CH4 (space group I-43m) / HSE06+D3 / theoretical lowest direct band-gap energy E<sub>dir</sub> 9.451 eV
CH6BF4N3 (space group R3m) / HSE06+D3 / theoretical lowest direct band-gap energy E<sub>dir</sub> 7.481 eV [experiment: optical gap = 6.42 eV (UV transmission cut-off edge)]
In7AlAs2Sb6 (space group Pm), on the lattice of Ga7AlAs2Sb6 / HSE06 (remark: doubtful: the cells may differ in a second way, such as a distortion that only some of them made, so their differences needn't come from the stated change) / theoretical lowest direct band-gap energy E<sub>dir</sub> 0.769 eV
MgZn<sub>6</sub>S<sub>6</sub>Se (space group R3m), at 1 GPa / PBEsol / theoretical lowest direct band-gap energy E<sub>dir</sub> 1.609 eV
ThCs$_{2}$Br$_{6}$ (space group Fm$\bar{3}$m) / DD-RSH-CAM / theoretical lowest direct band-gap energy E<sub>dir</sub> 7.030 eV
C<sub>2</sub>F<sub>6</sub>Se (space group P2<sub>1</sub>/m) / GW (G₀W₀@HSE06) / theoretical lowest direct band-gap energy E<sub>dir</sub> 6.688 eV
SbInO<sub>3</sub> (space group Cm) / PBEsol (remark: doubtful: it relaxed to a cell whose proportions differ from the given one's by over 8%) / theoretical lowest direct band-gap energy E<sub>dir</sub> 3.371 eV
Li<sub>2</sub>HCl (space group R-3m) / HSE06@PBE / theoretical lowest direct band-gap energy E<sub>dir</sub> 5.117 eV
SrTiO3 (space group Amm2) / GW (G₀W₀@PBE) / theoretical lowest direct band-gap energy E<sub>dir</sub> 3.837 eV [experiment: SrTiO3 (cubic perovskite): smallest direct gap = 3.75 eV (Γ-Γ)]
Mg2GeO4 (space group Fd-3m), at 2.5 GPa / DD-RSH-CAM / theoretical lowest direct band-gap energy E<sub>dir</sub> 7.360 eV [experiment: Mg2GeO4 (spinel, Fd-3m): optical gap = 5.1 eV (film, spectroscopic ellipsometry)]
C<sub>10</sub>H<sub>6</sub>Tl<sub>2</sub>F<sub>4</sub>N<sub>4</sub> (space group C2/m) / r²SCAN+D3(BJ) / theoretical lowest direct band-gap energy E<sub>dir</sub> 1.955 eV
Cs<sub>4</sub>Pb<sub>4</sub>I<sub>3</sub>Cl<sub>9</sub> (space group Pm), +3% biaxial strain in the (100) plane / PBEsol / theoretical lowest direct band-gap energy E<sub>dir</sub> 2.562 eV
wolframite-type ScTaO<sub>4</sub> / evGW0@r²SCAN / theoretical lowest direct band-gap energy E<sub>dir</sub> 6.423 eV
Hg<sub>2</sub>Mg<sub>5</sub>S<sub>4</sub>Se<sub>3</sub> (space group R3m) / HSEsol / theoretical lowest direct band-gap energy E<sub>dir</sub> 1.079 eV
C<sub>3</sub>H<sub>5</sub>N<sub>3</sub>O<sub>4</sub> (space group Cc), at 6 GPa / HSE06+D3(BJ) / theoretical lowest direct band-gap energy E<sub>dir</sub> 4.699 eV
ZnAl<sub>2</sub>Se<sub>4</sub> (space group R-3m) / r²SCAN+rVV10 / theoretical lowest direct band-gap energy E<sub>dir</sub> 1.651 eV [experiment: ZnAl2Se4 (I-4): band gap = 3.52 eV (13 K, optical energy gap)]
CuF2 (space group P42/mnm) / HSE06 (remark: not the ground state) / theoretical lowest direct band-gap energy E<sub>dir</sub> 3.914 eV / highest spin magnetic moment among all atomic sites 0.841 Bohr magnetons [experiment: CuF2 (P21/c): ordered moment = 0.75 μB (for Cu, at 1.9 K, by neutron diffraction, on a powder)]
Si<sub>3</sub>GeC<sub>4</sub> (space group Amm2), at 3 GPa / LDA / theoretical lowest direct band-gap energy E<sub>dir</sub> 2.494 eV
LaAuTe<sub>2</sub> (space group R-3m) / r2SCAN / theoretical lowest direct band-gap energy E<sub>dir</sub> 1.554 eV
C<sub>10</sub>H<sub>8</sub>As<sub>3</sub>O<sub>6</sub>Nb (space group C2) / r²SCAN+D3(BJ) / theoretical lowest direct band-gap energy E<sub>dir</sub> 1.825 eV
PbSb<sub>2</sub>O<sub>6</sub> (space group P-31m), -4.5% biaxial strain in the (0001) plane, other dimensions held / PBE0@PBE / theoretical lowest direct band-gap energy E<sub>dir</sub> 4.687 eV
CaWO<sub>4</sub> (space group I4<sub>1</sub>/a), +6.75% shear strain between [110] and [001] / HSE06 / theoretical lowest direct band-gap energy E<sub>dir</sub> 5.572 eV / median optical transition energy 10.05 eV
C<sub>2</sub>Cl<sub>4</sub>N<sub>3</sub>P (space group Cmcm), at 6 GPa / rVV10 / theoretical lowest direct band-gap energy E<sub>dir</sub> 3.160 eV
Na2SnCl6 (space group Fm-3m) / HSE06@PBE / theoretical lowest direct band-gap energy E<sub>dir</sub> 3.675 eV
ScGaF<sub>6</sub> (space group R-3) / r2SCAN / theoretical lowest direct band-gap energy E<sub>dir</sub> 7.437 eV
Mg2Zn2SiGeO8 (space group Cm), at 16 GPa / LDA / theoretical lowest direct band-gap energy E<sub>dir</sub> 2.305 eV
AgAlSe<sub>2</sub> (space group Pna2<sub>1</sub>), on the lattice of AgAlS2 / HSE06 (remark: doubtful: a control may not isolate what it is meant to, or may not be quite as described) / theoretical lowest direct band-gap energy E<sub>dir</sub> 2.978 eV / hole eff. mass (directional harmonic avg.) 0.868 mₑ [experiment: unstrained AgAlSe2 (I-42d): band gap = 2.55 eV]
C6H8N2O2 (space group P21/c) / HSE06+D3(BJ) / theoretical lowest direct band-gap energy E<sub>dir</sub> 3.380 eV
K2CaPbI6 (space group Fm-3m), on the lattice of K2CaPbBr6 / DSH / theoretical lowest direct band-gap energy E<sub>dir</sub> 4.500 eV / median optical transition energy 7.556 eV
AlS (space group P-3m1) / v2-sregTM / theoretical lowest direct band-gap energy E<sub>dir</sub> 2.452 eV
CCl<sub>3</sub>F<sub>3</sub>Pb (space group C2/m) / B3PW91 / theoretical lowest direct band-gap energy E<sub>dir</sub> 4.234 eV
CuNCO (space group Cm), +2.4% uniaxial strain along [010] / r²SCANh / theoretical lowest direct band-gap energy E<sub>dir</sub> 3.808 eV